Computed values

HSE06 predicts that tetragonal Co2TaSi2 in I4/mmm has a mean atomic volume of 12.3 Å^3/atom.
HSEsol gives cubic MgYPt4 in F-43m a computed E_gap of 0.00 eV.
PBEsol+U predicts that NdCuSi in P63/mmc has a magnetization M of 1.04 μB/atom.
PBEsol gives Ti2VAg in P42/mmc a lowest optical-branch frequency at the BZ center (negative for an imaginary mode) of 116.1 cm-1.
rVV10 predicts that trigonal W2Ta2S7Se in P3m1 has an E_form of -0.95 eV per atom.
r2SCAN predicts that orthorhombic GeSi3O8 in Pmmm has a mean atomic volume of 8.2 Å^3/atom.
PBEsol predicts that orthorhombic Hf2Sn in Fmmm (remark: doubtful: it relaxed to a cell whose proportions differ from the given one's by over 8%) has a D(E) averaged from about 0.4 eV below to about 0.4 eV above EF of 0.633 states/eV per atom and a Γ-point frequency of the computational cell's topmost phonon branch of 181.3 cm-1.
r2SCAN predicts that trigonal SnC in P3m1 (remark: doubtful) has a static k value of 13.2.
PBEsol gives Cs3RbAu2P2 in Pm a transverse elastic wave velocity in the polycrystal of 1.077 km/s and a ΘD (elastic) of 112.7 K.
rigid-ion Morse (force field) gives monoclinic Ba2SrZn3O6 in C2 a bulk elastic modulus of 77 GPa.
PET-OMat-S (machine-learned potential) predicts that tetragonal CdScSe2 in P4/mmm (remark: without LO-TO splitting) has a highest-frequency Γ mode without LO–TO splitting of 191 cm-1.
LDA gives cubic LiNbIrTl in F-43m a computed E_gap of 0.65 eV.
AM05 gives orthorhombic YLu3Zr2P6 in Amm2 (+1.5% (010) biaxial strain) a computed E_gap of 0.00 eV.
PBEsol predicts that LaAu2AgZn2 in P-3m1 has a D(E) averaged from about 0.2 eV below to about 0.2 eV above EF of 0.529 states/eV per atom, a GH of 28.01 GPa, a Hill-averaged Young's modulus of 76.68 GPa, an elastic tensor component C11 of 161.4 GPa, an elastic tensor component C12 of 86.20 GPa and an elastic tensor component C13 of 72.62 GPa.
HSE06 predicts that monoclinic Au2Ga2Te3Se in C2 (-3.6% (001) biaxial strain) has a computed E_gap of 0.33 eV.
SevenNet-0 (machine-learned potential) gives tetragonal Mg2CdZnO4 in P-42m a GH of 36.19 GPa, a Hill-averaged Young's modulus of 98.02 GPa, an elastic tensor component C11 of 137.6 GPa, an elastic tensor component C12 of 99.76 GPa, an elastic tensor component C13 of 100.0 GPa and an elastic tensor component C33 of 134.2 GPa.
r2SCAN predicts that triclinic MgGa2SeSTe2 in P1 has a computed smallest direct gap of 2.051 eV.
HSE06+D3(BJ) predicts that trigonal Pt2Se3Te in P3m1 (+2% [1-100] uniaxial strain, lateral dimensions fixed) has a D(E) averaged from about 0.2 eV below to about 0.2 eV above EF of 0.215 states/eV per atom, a strain energy per atom of 5.524 meV atom⁻¹ and a stress along the uniaxial loading direction (positive for tension) of 4.312 GPa.
Measurements on unstrained SiC (27-layer polytype, R3m) find a volume of 10.34 Å³/atom (diffraction). r2SCAN predicts that 27R-SiC (-1% axial strain in the [0001] direction) has a mean atomic volume of 10.2 Å^3/atom.
HSE06 predicts that Hf2VPd2 in I4/mmm has a computed E_gap of 0.00 eV.
PBEsol predicts that CrNiSe2 in P-31m (on the lattice of TiCrSe2) (remark: without LO-TO splitting) has a highest-frequency Γ mode without LO–TO splitting of 201 cm-1.
LDA predicts that tetragonal CsO4I in I41/amd has a Γ-point frequency of the computational cell's topmost phonon branch of 802.6 cm-1.
AK13 predicts that NaLi2AgI4 in I-42m (-3% uniaxial strain along [110]) has a computed E_gap of 4.98 eV.
LMBJ gives GaAlN2 in R3m (-1% biaxial strain in the (10-10) plane) a computed E_gap of 3.74 eV.
r²SCAN+D3(BJ) predicts that trigonal Ta2Hf3VC3 in P3m1 has an E_form of -0.64 eV per atom.
SOGGA11 gives monoclinic Ga2PSb in C2/m a lowest optical-branch frequency at the BZ center (negative for an imaginary mode) of 85.36 cm-1.
HSE06 gives tetragonal ZrVPb in I4/mmm a computed E_gap of 0.00 eV.
AM05 predicts that CsHg2InSe4 in I222 has an E_form of -0.57 eV per atom.
r2SCAN predicts that hexagonal AuSn in P-6m2 (in the AuAl lattice) (remark: without LO-TO splitting) has a highest-frequency Γ mode without LO–TO splitting of 207 cm-1.
mTASK predicts that hexagonal Mg2BeBN3 in P63/mmc has a hole conductivity effective mass (directional harmonic mean) of 0.927 m_e.
WC gives hexagonal Ti4SiC2Sb in P-6m2 a D(E) averaged from about 0.2 eV below to about 0.2 eV above EF of 0.520 states/eV per atom.
Measurements on unstrained NbN (P63/mmc) find a volume of 10.55 Å³/atom (diffraction). HSE06 gives δ′-NbN in P63/mmc (-1.5% axial strain in the [1-100] direction) a mean atomic volume of 10.4 Å^3/atom.